Computed values

crystal, space group, system, theory, mean atomic volume [Å3/atom], expt.
Ta₂Pb, I4/mmm, -, HSE06 hybrid DFT, 19.6, -
Zr₄RuCu, Cmmm, -1% biaxial strain in the (100) plane, HSE06 hybrid DFT, 18.9, -
Sc4PdNi2Cu, R-3m, -, HSE12s, 16.7, -
Ag₂InAuSn₂, P4̄m2, -, r²SCAN+rVV10, 23.0, -
Cd2Si2PSbAs2, C2, -, r2SCAN meta-GGA, 24.7, -
MgZnLa4N4, Cmmm, -, HSE06 hybrid DFT, 18.6, -
GaAl2As3, C2221, -, GGA-PBEsol, 22.9, -
TiMoN₂, Pnnm, -, r2SCAN meta-GGA, 9.8, -
Gd₂B, R3̄m, -, HSE06 hybrid DFT, 25.8, -
SrMgAl₄, P6/mmm, +1% uniaxial strain along [11-20], PET-MAD-S 1.6 (machine-learned potential), 22.4, -
Sc₃Pt₂Al, Immm, -1% biaxial strain in the (001) plane, HSE06 hybrid DFT, 18.7, -
CuSbS₄, C2/c, -, r²SCAN+D4, 25.7, -
magnesium indium selenide, R3̄m, -, PET-OMAD-S+D3(BJ) (machine-learned potential), 25.7, -
Rb2Cs2OBr2, I4/mmm, -, GGA-PBEsol, 39.8, -
HgMgSe2, Pmc21, -, PET-OMat-S (machine-learned potential), 28.8, -
CrB-type niobium monoboride, -, -, optB86b-vdW, 11.5, volume = 11.39 Å³/atom (diffraction)